{"formula": "MgTe4Y2", "sg": "P-6m2", "case": "(0001) in-plane biaxial strain of -1%", "xc": "revPBE", "directionally averaged hole effective mass (harmonic mean) [m_e]": 0.746, "strain energy [meV per atom]": 1.446, "average in-plane normal stress (+ tensile, − compressive) [GPa]": -0.542}
{"formula": "Co6CuRhTa4", "sg": "Cm", "xc": "GGA-PBEsol", "total magnetic moment per atom [μB/atom]": 0.18}
{"formula": "wurtzite cadmium(II) sulfide", "xc": "PBE+D3", "theoretical E_gap [eV]": 1.08, "experimental value": "band gap 2.42 eV (bulk)"}
{"formula": "CsCl-type caesium auride", "case": "4 GPa", "xc": "PBE+D3(BJ)", "cell volume per atom [Å^3/atom]": 30.2, "experimental value": "CsAu (Pm-3m) at ambient pressure: volume 38.60 Å³/atom (293 K, diffraction)"}
{"formula": "cubic lanthanum orthoferrite", "case": "2.5 GPa", "xc": "PBEsol+U", "remark": "doubtful", "cell volume per atom [Å^3/atom]": 11.7, "experimental value": "LaFeO3 (Pnma) at ambient pressure: volume 12.10 Å³/atom (50 K, diffraction)"}
{"formula": "MnNi2Zn", "sg": "Pmmm", "case": "[010]–[100] shear strain: +3%", "xc": "GGA-PBE", "electronic DOS in a window of about ±0.2 eV centered on the Fermi energy [states/eV per atom]": 0.443, "Fermi velocity averaged over the Fermi surface [10⁵ m/s]": 4.503, "DOS spin polarization near EF [%]": 4.57, "largest local magnetic moment (spin contribution) [Bohr magnetons]": 3.310, "strain energy [meV per atom]": 3.966, "shear stress component [GPa]": 3.499}
{"formula": "O6TiZn2Zr", "sg": "C2/m", "case": "(001) in-plane biaxial strain of -2%", "xc": "HSEsol", "theoretical E_gap [eV]": 3.79}
{"formula": "CdMg3S2Se2", "sg": "Cmm2", "case": "(001) in-plane biaxial strain of +1.5%", "xc": "GGA-PBEsol", "cell volume per atom [Å^3/atom]": 25.0}
{"formula": "titanium orthosilicate", "sg": "P-3m1", "xc": "GLLB-SC", "directionally averaged hole effective mass (harmonic mean) [m_e]": 1.597}
{"formula": "GeK2Li2Se4", "sg": "Fddd", "xc": "r²SCAN", "static relative permittivity": 11.6}
{"formula": "GaN2Sc", "sg": "R-3m", "xc": "GGA-PBE", "conduction-band effective mass [m_e]": 0.51}
{"formula": "LiTaF3", "sg": "R-3", "xc": "GGA-PBE", "remark": "doubtful: the gap is so narrow that the bands may be inverted", "conduction-band effective mass [m_e]": 0.18}
{"formula": "Al2AsP", "sg": "P-4m2", "case": "keeping the Ga2PAs lattice", "xc": "revPBE", "remark": "without LO-TO splitting", "highest phonon wavenumber at q = 0 (without LO–TO splitting) [1/cm]": 387}
{"formula": "CdHgTe2", "sg": "F-43m", "xc": "r²SCAN+rVV10", "remark": "doubtful: it includes the strain energy of another functional's geometry", "total energy with respect to the P-4m2-ordered phase [meV per atom]": -1.122}
{"formula": "N3Nb2V", "sg": "P-6m2", "case": "(0001) in-plane biaxial strain of +1.2%", "xc": "optB88-vdW", "theoretical E_gap [eV]": 0.00}
{"formula": "brunogeierite (Fe2GeO4)", "xc": "GGA-PBEsol", "total magnetic moment per atom [μB/atom]": 1.14}
{"formula": "α-BiLi", "xc": "r²SCAN", "bulk elastic modulus [GPa]": 38}
{"formula": "Ni3PtSi4", "sg": "R3", "case": "+2.4% [0001] uniaxial strain", "xc": "PET-MAD-S 1.6 (machine-learned potential)", "cell volume per atom [Å^3/atom]": 12.1}
{"formula": "Mg2O3Zn", "sg": "I4/mmm", "case": "-1.6% [100] uniaxial strain", "xc": "PBE0@PBE", "theoretical Eg (direct) [eV]": 5.781}
{"formula": "O7ScSi2Y", "sg": "C2", "case": "C2 site ordering, fraction of unlike pairs = 100%", "xc": "r²SCAN", "cell volume per atom [Å^3/atom]": 12.2}
{"formula": "AgAl5Ti2", "sg": "P2", "xc": "PET-OMat-S (machine-learned potential)", "G_VRH [GPa]": 29.25, "Hill Young's modulus EH [GPa]": 79.62, "polycrystalline Poisson's ratio ν (Hill average)": 0.361, "longitudinal sound speed in the polycrystalline material [km s⁻¹]": 5.633, "transverse elastic wave velocity in the polycrystal [km s⁻¹]": 2.626, "elastic Debye temperature θD [K]": 345.3}
{"formula": "NiPt", "sg": "P4/mmm", "case": "keeping the NiFe lattice", "xc": "GGA-PBEsol", "total magnetic moment per atom [μB/atom]": 0.00, "experimental value": "unstrained Ni0.5Pt0.5 (alloy, Fm-3m): saturation moment per atom 0.22 μB (average moment per atom)"}
{"formula": "AgLiCl2", "sg": "R-3m", "xc": "GGA-PBEsol", "conduction-band effective mass [m_e]": 0.37}
{"formula": "MgO2Zn", "sg": "P3m1", "xc": "GGA-PBE", "bulk elastic modulus [GPa]": 121}
{"formula": "PtPdSi", "sg": "P3m1", "case": "+3% shear strain between [1-100] and [0001]", "xc": "MACE-MPA-0 (machine-learned potential)", "strain energy [meV per atom]": 3.408, "shear stress component [GPa]": 2.340}
{"formula": "PbMgSSe", "sg": "R3m", "case": "at 4 GPa", "xc": "PW91", "theoretical Eg (direct) [eV]": 2.269}
{"formula": "CoNi4Si10", "sg": "I4/m", "case": "[001]–[100] shear strain: +1.5%", "xc": "PET-OMat-S (machine-learned potential)", "strain energy [meV per atom]": 0.594, "shear stress component [GPa]": 0.929}
{"formula": "O4SiSn", "sg": "Cmmm", "case": "(010) in-plane biaxial strain of +1.5%", "xc": "PET-MAD-S 1.6 (machine-learned potential)", "cell volume per atom [Å^3/atom]": 10.1}
{"formula": "Cd2SeTe", "sg": "R3m", "case": "keeping the Hg2SeTe lattice", "xc": "HSE03", "theoretical E_gap [eV]": 0.89}
{"formula": "Ag5Cl3I2", "sg": "Immm", "case": "(001) in-plane biaxial strain of +3%", "xc": "GGA-PBEsol", "a-axis length [Å]": 4.167, "unit-cell edge length b [Å]": 5.890, "cell parameter along the c axis [Å]": 19.01, "calculated density [g cm⁻³]": 6.402, "mean NN distance [Å]": 2.760, "minimum distance from Cl to its nearest neighbors [Å]": 2.707}
{"formula": "h-boron nitride", "xc": "vdW-DF2", "theoretical Eg (direct) [eV]": 3.681, "experimental value": "BN (hexagonal (h-BN), P63/mmc): smallest direct gap 6.45 eV (film, doped, 300 K, photocurrent excitation spectroscopy)"}
{"formula": "Nd2NiO4", "sg": "I4/mmm", "case": "(110) in-plane biaxial strain of +2%", "xc": "HSE", "total magnetic moment per atom [μB/atom]": 0.86}